CrGaO₃ [P2/m] by a learned potential, on a structure that the potential relaxed and DFT didn't -> MLIP-relaxed volume (no DFT relaxation) 11.23 Å³ per atom, ΔEf with both energy and relaxation from an ML potential instead of DFT -2.255 eV/atom, MLIP energy above competing phases (MLIP-relaxed structure, no DFT relaxation) 43 meV per atom
CrPbCs₂Cl₆ [I4/mmm] by r2SCAN+U+rVV10 -> enthalpy of formation -1.77 eV/atom
NH₄F-I by DFT-HSE06 -> enthalpy of formation -0.95 eV/atom; vs experiment: formation enthalpy -111.6 kcal/mol (solid, 298 K)
CuS₂ [P4₂/mnm] by DFT-r2SCAN -> cell volume per atom 20.4 Å³ per atom; vs experiment: CuS2 (P21): volume 15.46 Å³/atom (293 K, diffraction)